Task: estimate the CHGNet 0.3.0 (machine-learned potential) result for AlGa2As3 (I-4m2).
Answer: cell volume per atom 24 A^3/atom

Q: What does GGA-PBE give for HfSiO4 (Pmma)?
A: The E_form is -3.0 eV/atom.
As measured, HfSiO4 (I41/amd) has a formation enthalpy of -2050 kJ/mol (powder, 298 K, drop solution calorimetry).

Q: What does PW91 give for TmYAg2 (Fm-3m) (-0.75% biaxial strain in the (111) plane)?
A: The electronic DOS in a window of about ±0.2 eV centered on the Fermi energy is 3.505 states/eV per atom, the Fermi velocity averaged over the Fermi surface is 1.069 10⁵ m/s, the DOS spin polarization near E_F is -81.50 % and the largest atomic spin magnetic moment is 1.279 Bohr magnetons.

Q: What does GGA-PBEsol give for PtPb4 (P4/nbm) (at 6 GPa) (remark: doubtful: the k-mesh, or the interpolation on it, may be too coarse)?
A: The electronic DOS in a window of about ±0.2 eV centered on the Fermi energy is 0.465 states/eV per atom.

Q: What does GGA-PBEsol give for Ba2TiRuO6 (Pmm2) (+1.5% shear strain between [010] and [100])?
A: The mean distance to the closest neighbouring atom is 2.138 angstrom, the minimum first-shell distance around Ti is 1.959 angstrom and the distance from Ti to its farthest first-shell neighbor is 2.008 angstrom.

Q: What does PBE+D3(BJ) give for HfZrS4 (P2/m) (+1% biaxial strain in the (100) plane)?
A: The cell volume per atom is 22 A^3/atom.

Task: estimate the GGA-PBEsol result for Cu3TaSe3S (R3m) (+1.5% biaxial strain in the (11-20) plane, other dimensions held).
Answer: mean distance to the closest neighbouring atom 2.360 angstrom, minimum first-shell distance around S 2.310 angstrom and distance from S to its farthest first-shell neighbor 2.318 angstrom

Q: What does MS2 give for hexagonal Li3Sb (P63/mmc)?
A: The cell volume per atom is 19 A^3/atom.
As measured, it has a volume of 19.88 Å³/atom (diffraction).

Q: What does GGA-PBE give for Ta3NbC4 (Cmmm)?
A: The E_form is -0.6 eV/atom.

Task: estimate the WC result for TiCr2Sn6 (C222).
Answer: electronic DOS in a window of about ±0.2 eV centered on the Fermi energy 0.682 states/eV per atom, DOS spin polarization near E_F 4.98 % and largest atomic spin magnetic moment 2.806 Bohr magnetons

Task: estimate the GGA-PBEsol result for yttrium platinum bismuthide (F-43m).
Answer: lowest zone-center optical phonon frequency (negative if imaginary) 116.5 1/cm

Q: What does GGA-PBE give for HfZrGe2O8 (C222) (remark: doubtful)?
A: The m_h* (harmonic average over directions) is 4.771 m_0.

Q: What does rev-vdW-DF2 give for CsCl-type SbIn (Pm-3m)?
A: The electronic DOS in a window of about ±0.2 eV centered on the Fermi energy is 0.593 states/eV per atom and the Fermi velocity averaged over the Fermi surface is 11.42 10⁵ m/s.

Task: estimate the GGA-PBEsol result for Cr2WHfN4 (P3m1) (-2% biaxial strain in the (0001) plane) (remark: doubtful).
Answer: lattice constant a 2.755 angstrom, unit-cell edge length c 22.08 angstrom, calculated density 11.95 g/cm3, mean distance to the closest neighbouring atom 2.065 angstrom, minimum first-shell distance around Cr 1.990 angstrom and distance from Cr to its farthest first-shell neighbor 2.089 angstrom

Q: What does r2SCAN meta-GGA give for κ-Co3AlC (Pm-3m)?
A: The lattice constant a is 3.689 angstrom, the calculated density is 7.137 g/cm3 and the mean distance to the closest neighbouring atom is 1.997 angstrom.

Task: estimate the RPBE result for W2GeSi3 (C2/m).
Answer: calculated band gap 0.0 eV